{"compound": "Pb2FeBiO6", "space_group": "P4/mmm", "method": "DFT-PBEsol", "net magnetic moment μ [Bohr magnetons per atom]": 0.4}
{"compound": "Co3Ti3Ge2Si", "space_group": "P-62m", "method": "DFT-r2SCAN", "net magnetic moment μ [Bohr magnetons per atom]": 0.1}
{"compound": "Ni3FeMn2", "space_group": "Pmmm", "method": "LAK", "net magnetic moment μ [Bohr magnetons per atom]": 2.1}
{"compound": "ReVSe4", "space_group": "P-6m2", "system": "on the lattice of MoReSe4", "method": "rev-vdW-DF2", "net magnetic moment μ [Bohr magnetons per atom]": 0.0}
{"compound": "Ni3Pd3FeMn", "space_group": "P-4m2", "system": "+1% uniaxial strain along [110], other dimensions held", "method": "DFT (LDA)", "net magnetic moment μ [Bohr magnetons per atom]": 1.2}
{"compound": "Fe3RhN", "space_group": "Pm-3m", "system": "+0.8% biaxial strain in the (111) plane", "method": "DFT-r2SCAN", "net magnetic moment μ [Bohr magnetons per atom]": 1.9, "expt.": "unstrained Fe3RhN (Pm-3m): net moment = 1.66 μB/atom (from the saturation magnetisation)"}
{"compound": "Co2Cu", "space_group": "P4/mmm", "method": "WC", "net magnetic moment μ [Bohr magnetons per atom]": 1.2}
{"compound": "CoSb2Se4", "system": "2D form", "method": "DFT-PBE", "net magnetic moment μ [Bohr magnetons per atom]": 0.1}
{"compound": "BeFeNi2", "space_group": "P4/mmm", "system": "+1.5% biaxial strain in the (001) plane", "method": "DFT-PBEsol", "net magnetic moment μ [Bohr magnetons per atom]": 0.8}
{"compound": "PtVS2Se2", "space_group": "C2/m", "method": "rVV10", "net magnetic moment μ [Bohr magnetons per atom]": 0.2}
{"compound": "CuZnVO4", "space_group": "P4122", "method": "DFT-r2SCAN", "net magnetic moment μ [Bohr magnetons per atom]": 0.1}
{"compound": "Ni9PtFe2", "space_group": "Cmmm", "system": "-1.6% uniaxial strain along [100]", "method": "DFT-PBEsol", "net magnetic moment μ [Bohr magnetons per atom]": 0.9}